BaCrP2O7 [P-1, triclinic] / r2SCAN meta-GGA / computed max. energy gap near E_F: 1.990 eV / computed E_LUMO − E_HOMO: 1.990 eV
Pd5Au(010) slab [C2/m, monoclinic], 8.3 Å thin film / r2SCAN meta-GGA / surface energy: 1.8 J m⁻²
spinel GeCu2O4 / DFT-LDA (remark: not the ground state) / maximum local spin moment: 0.587 μB; vs lab value: ordered moment = 0.89 μB (for Cu, roughly, at 2 K, by neutron diffraction, on a powder)
CsMoO3(110) slab [P2_1/m, monoclinic], 8.0 Å thin film / r2SCAN+rVV10 / maximum local spin moment: 0.946 μB
W2Si3Ge [Amm2], (010) surface, 9.1 Å film / r2SCAN meta-GGA / computed E_g: 0.0 eV
Si5C7 [Pm, monoclinic], Si-site As (As_{Si}) (site 5 of 5), site fraction 1/20 / DFT (PBEsol) / substitution energy E_sub: 2.2 eV
Ga3Bi [P6_3/mmc, hexagonal] / PET-OMat-S (machine-learned potential) / atomic volume: 24 Å^3/atom
Au3Cu [Pm-3m], Pt substituting for Au, 1 in 24 / DFT (PBEsol) / density of electronic states g(E) within roughly 0.4 eV on either side of the Fermi level: 0.282 states/eV per atom
Ta5Pt [C2/m, monoclinic] / r2SCAN meta-GGA / closest atom–atom distance: 2.819 angstrom
RuCuAl4 [P4/nbm, tetragonal] / rev-vdW-DF2 / density of electronic states g(E) within roughly 0.4 eV on either side of the Fermi level: 0.432 states/eV per atom
HfZrNb2Sn2 [I4mm, tetragonal] / DFT (PBEsol) / density of electronic states g(E) within roughly 0.4 eV on either side of the Fermi level: 0.573 states/eV per atom
Li2CdSb [Fm-3m, cubic] / MACE-MPA-0 (machine-learned potential) / atomic volume: 20 Å^3/atom
Pt5Ni3Si8 [Pm, monoclinic], neutral vacancy on the Pt sublattice (V_{Pt}) (site 1 of 5), 32 atoms per supercell / optB88-vdW / density of electronic states g(E) within roughly 0.4 eV on either side of the Fermi level: 0.261 states/eV per atom
InGa3N2As2(11-20) slab [P3m1, trigonal], 3.6 Å thin film / HSE03 / computed E_g: 2.4 eV
InGa2AlO6(010) slab [C2/c, monoclinic], 9.0 Å thin film / sX-LDA / computed E_g: 2.6 eV
ZrV4Ru5(110) slab [P4/mmm, tetragonal], 6.3 Å thin film / HSE06 hybrid DFT / E_vac − E_F: 4.6 eV
YSc5P6 [C2/m, monoclinic] / PET-MAD-S 1.6 (machine-learned potential) / lowest optical phonon frequency at Γ (imaginary shown as negative): 140.6 cm⁻¹
MgIrO4(001) slab [P2_1/c, monoclinic], 10.0 Å thin film / MACE-MPA-0 (machine-learned potential) / surface energy: 1.0 J m⁻²
CaMgSc2Zn4(10-10) slab [R-3m, rhombohedral], 4.1 Å thin film / DFT (PBEsol) / density of electronic states g(E) within roughly 0.2 eV on either side of the Fermi level: 1.060 states/eV per atom
In3AlAs4(11-20) slab [P3m1, trigonal], 6.3 Å thin film / HSE06 hybrid DFT / electron affinity χ: 4.1 eV
InAlGa2As2P2 [Pm, monoclinic] / DFT (PBEsol) / mixing energy relative to InGa3As2P2 and InAl3As2P2 in the Pmm2 structure: 0.577 meV atom⁻¹
TaIrCuNi3 [R3m] / r2SCAN meta-GGA / density of electronic states g(E) within roughly 0.4 eV on either side of the Fermi level: 0.892 states/eV per atom / mixing energy relative to TaIrCu4 and TaIrNi4 in the F-43m structure: 13.70 meV atom⁻¹
Ca8RhAg2 [C2/m], (100) surface, 8.7 Å film / SOGGA / density of electronic states g(E) within roughly 0.2 eV on either side of the Fermi level: 0.721 states/eV per atom
YAu4 [C2/m], (110) surface, 10.6 Å film / r2SCAN meta-GGA / nearest-neighbor distance averaged over all atoms: 2.888 angstrom / slab thickness between the outermost nuclei: 9.822 angstrom / closest atom–atom distance: 2.855 angstrom